Compound; Symmetry; measured; Method; Result
thallium(III) fluoride; R-3c; -; r²SCAN+rVV10; "shear modulus of elasticity 14 GPa; elastic modulus 38 GPa"
Cs3W2Br9; R3m; -; DFT (r2SCAN); enthalpy of formation -1.25 eV atom⁻¹
NaCuSe; P4/nmm; -; DFT (PBE); "density ρ 4.74 g cm⁻³; formation energy ΔE_cp relative to the most competing phases 43 meV per atom; cohesive energy (E_coh) 3.00 eV atom⁻¹; N(E_F) 0.00 per eV per atom"
KCu4As2; R-3m; -; DFT (r2SCAN); atomic volume 17.8 Å³/atom
Rb2Be4SiAs2; P2/m; -; hybrid DFT (HSE06); calculated minimum direct energy gap 1.81 eV
ScNi2; Fd-3m; formation enthalpy -129 kJ/mol (powder, direct synthesis calorimetry); the RPA on formation and cohesion (on PBEsol's orbitals); ACFDT-RPA formation energy -0.49 eV atom⁻¹
Ba2Mn2SnSb3; Immm; -; DFT (r2SCAN); "highest magnetic moment on any atom 4.18 Bohr magnetons; magnetisation μ_0M 0.00 T; unsigned degree of spin polarisation at E_F 0.0 %; energetic preference for ferromagnetism over the lowest-lying alternative ordering -307 meV per magnetic atom"
KHSeO3; P-1; -; r²SCAN+rVV10; atomic volume 13.7 Å³/atom
AuRuF6; P-1; -; r²SCAN linear response, mean field; linear-response MFA antiferromagnetic transition temperature T_N 208 K
Rb2TiSb2S6; R-3; -; DD-r²SCANH with spin-orbit coupling; calculated electronic band gap 1.90 eV
KGdTe2; R-3m; volume 35.66 Å³/atom (diffraction); DFT (PBE); atomic volume 36.9 Å³/atom
Sr4Ru3O12; R-3; -; DFT (r2SCAN); magnetization M 0.11 μB per atom
Mn3O5; P2/c; -; r²SCAN+U; magnetization M 1.38 μB per atom
La2O2Se; P21/m; La2O2Se (P-3m1): volume 20.44 Å³/atom (diffraction); DFT (PBE); atomic volume 22.3 Å³/atom
AgSiBO4; R-3m; -; r²SCAN+rVV10; "density ρ 4.40 g cm⁻³; formation energy ΔE_cp relative to the most competing phases 53 meV per atom; cohesive energy (E_coh) 5.90 eV atom⁻¹"
La2MgGeO6; R-3; -; DFT (PBE); magnetization M 0.00 μB per atom
antifluorite magnesium germanide; Fm-3m; -; DFT (r2SCAN); atomic volume 21.4 Å³/atom
KScSi2O5(OH)2; P2_1; -; r²SCAN+rVV10; calculated electronic band gap 5.50 eV
NiSbF8; C2/m; -; r²SCAN+U; enthalpy of formation -2.14 eV atom⁻¹
EuGa2; I4_1/amd; EuGa2 (Imma): volume 22.55 Å³/atom (293 K, diffraction); DFT (PBE); atomic volume 23.7 Å³/atom
CuSi2P3; Cc; -; DFT (r2SCAN); "density ρ 3.30 g cm⁻³; formation energy ΔE_cp relative to the most competing phases -100 meV per atom; cohesive energy (E_coh) 4.17 eV atom⁻¹"
lithium metaborate; C2; LiBO2 (P21/c): volume 9.26 Å³/atom (diffraction); r²SCANh; atomic volume 9.2 Å³/atom
NaCoTiO4; P21/m; -; r²SCAN+U; atomic volume 11.4 Å³/atom
Ti5PtBi2; I4/mcm; -; DFT (PBE); "density ρ 9.30 g cm⁻³; formation energy ΔE_cp relative to the most competing phases 66 meV per atom; cohesive energy (E_coh) 4.98 eV atom⁻¹; N(E_F) 1.51 per eV per atom"